Simulation summary

Calculations on SnGeN2 (Ima2) (-1% biaxial strain in the (001) plane) with PBE0@PBE yield a computed minimum vertical band gap of 2.809 eV.
With PBE+U, we obtain for orthorhombic Rb3CoNiO4 (Cmcm) a maximum local spin moment of 1.790 μ_B.
With PBE+D3(BJ), we obtain for ScGaS3 (P3m1) (at 0.5 GPa) a wavenumber of the lowest-lying optical phonon at the Brillouin zone centre (negative if imaginary) of 56.10 cm⁻¹, an average electronic part of the relative permittivity of 7.098 and a direction-averaged n(0) of 2.664.
With PBEsol, we obtain for monoclinic TiNb7N8 (P2/m) a ρ of 8.123 g/cm³, a nearest-neighbor distance averaged over all atoms of 2.147 Å, a lattice parameter along the a axis of 5.336 Å, a cell length b of 3.072 Å, a c-axis lattice parameter of 10.25 Å and a conventional unit cell angle β of 99.81 °.
With PBE, we obtain for trigonal Ge3Si (P3m1) (uniaxially strained by -0.5% along [0001]) (remark: without LO-TO splitting) a maximum zone-center phonon frequency (no LO-TO splitting) of 385 cm⁻¹.
With SevenNet-l3i5 (machine-learned potential), we obtain for K2TaNbO6 (R3m) (-3% biaxial strain in the (11-20) plane) an elastic strain energy of 20.86 meV atom⁻¹ and a half-trace of the in-plane stress tensor (compression negative) of -9.365 GPa.
Calculations on epsilon-iron ((0001) biaxial strain, ε = +0.5%) with PBEsol yield a (0001) out-of-plane strain of -0.260 %.
With r²SCAN+rVV10, we obtain for a sheet of V2S3Se (remark: doubtful) an ionization potential (IP) of 5.98 eV.
Calculations on a 2D slab of nickel monoxide (uniaxially strained in-plane by -0.8%, normal to a shortest lattice vector) with CHGNet 0.3.0 (machine-learned potential) yield an elastic strain energy of 0.204 meV atom⁻¹ and a uniaxial stress (tension positive) of -0.477 N/m.
Calculations on orthorhombic HfNbGa4 (Pmmm) with PET-OMat-S (machine-learned potential) (remark: without LO-TO splitting) yield a maximum zone-center phonon frequency (no LO-TO splitting) of 249 cm⁻¹.
With r²SCAN, we obtain for tetragonal LaBiFe2O6 (P4/mmm) a net spin moment of 0.75 μB/atom.
With PBEsol, we obtain for hexagonal Zr2Fe3Ge (P63/mmc) (ferromagnetic (0001) planes stacked antiferromagnetically) a near-Fermi-level density of states (DOS, window half-width ≈ 0.4 eV) of 0.763 states/eV per atom and a maximum local spin moment of 1.669 μ_B.
Calculations on tetragonal W4VN5 (I4/m) (1.5 GPa) with BLYP (remark: doubtful) yield a net spin moment of 0.22 μB/atom.
Calculations on orthorhombic barium manganese fluoride (Cmc21) (ferromagnetic configuration) with r²SCAN yield a lattice parameter along the a axis of 4.248 Å, a cell length b of 15.03 Å, a c-axis lattice parameter of 5.939 Å, a ρ of 4.699 g/cm³ and a nearest-neighbor distance averaged over all atoms of 2.172 Å. In experiments on BaMnF4 (Cmc21), a = 4.219, b = 15.098, c = 6.001 Å (245 K, diffraction, on the paper's own axes) and the density is 4.66 g/cm³ (single crystal, X-ray density, single-crystal X-ray diffraction).
With HSE06, we obtain for rhombohedral La2NiZnO6 (R-3) a computed bandgap of 2.01 eV.
Calculations on FeSi-type RuSi (P213) (+3.6% biaxial strain in the (001) plane, other dimensions held) with SevenNet-0 (machine-learned potential) yield an elastic strain energy of 25.10 meV atom⁻¹ and a half-trace of the in-plane stress tensor (compression negative) of 4.726 GPa.